First-principles data

InHfZn in I4mm
functional: HSE
volume: 19.8 Å³/atom

B2 rhodium aluminide, ε$_{biax}$ = -2% in the (111) plane
functional: HSE
volume: 12.8 Å³/atom

Ta$_4$CO$_3$ in Pm$\bar{3}$m
functional: SevenNet-0 (machine-learned potential)
volume: 11.6 Å³/atom

Bi$_3$YO$_4$Se$_2$ in Amm2
functional: PET-MAD-S 1.6 (machine-learned potential)
volume: 18.4 Å³/atom

FeLaSb$_2$ in P4/nmm
functional: PET-OMat-S (machine-learned potential)
remark: not the ground state
volume: 24.4 Å³/atom

Cu$_4$Ca$_2$Se$_3$S in Cm
functional: PET-MAD-S 1.6 (machine-learned potential)
volume: 19.0 Å³/atom

Co2RuSi2 in I4/mmm
functional: r²SCAN
volume: 12.1 Å³/atom

GaNiPt in P6$_3$/mmc
functional: GGA-PBEsol
volume: 13.0 Å³/atom

InKC$_2$O$_6$ in R$\bar{3}$, ε$_{biax}$ = +1.6% in the (0001) plane
functional: r²SCAN
volume: 13.3 Å³/atom

Zr$_2$N$_2$O in I4/mmm
functional: HSE
volume: 17.6 Å³/atom

PbRhIrTi in I$\bar{4}$m2
functional: HSE
volume: 16.0 Å³/atom

zincblende cadmium telluride in F$\bar{4}$3m
functional: SCAN+rVV10
volume: 34.3 Å³/atom
measured: volume 34.01 Å³/atom (diffraction)

TlLi$_2$I$_3$ in P$\bar{4}$m2, at p = 3 GPa
functional: GGA-PBEsol
volume: 29.1 Å³/atom

GaNi$_2$Zn in P4/mmm
functional: r²SCAN
volume: 11.8 Å³/atom

HfCo$_2$Si$_2$ in I4/mmm, ε$_{biax}$ = +1% in the (110) plane
functional: r²SCAN
volume: 13.3 Å³/atom

Zn$_2$IrTi in F$\bar{4}$3m
functional: r²SCAN
volume: 14.3 Å³/atom

SnCaBa$_2$Te$_4$ in P2/m
functional: r²SCAN
volume: 38.2 Å³/atom

rutile tin dioxide in P4$_2$/mnm, ε$_{biax}$ = +0.75% in the (100) plane
functional: rigid-ion Morse (force field)
volume: 12.1 Å³/atom
measured: unstrained SnO2 (P42/mnm): volume 11.92 Å³/atom (diffraction)

manganese aluminum in P4/mmm
functional: rVV10
volume: 12.8 Å³/atom

yttrium oxytelluride in I4/mmm, +1.6% [100] uniaxial strain
functional: HSE
volume: 19.2 Å³/atom

Th$_2$NAsO in P3m1
functional: r²SCAN
volume: 19.9 Å³/atom

Zr$_2$Hf$_2$S$_5$Te$_3$ in Pm
functional: DFT-LDA
volume: 24.0 Å³/atom

Cu$_3$CsO$_2$ in P$\bar{3}$m1
functional: GGA-PBEsol
volume: 20.5 Å³/atom
measured: volume 21.65 Å³/atom (diffraction)

ordered Cs$_{0.75}$K$_{0.25}$I in Cmmm
functional: HSE
volume: 56.3 Å³/atom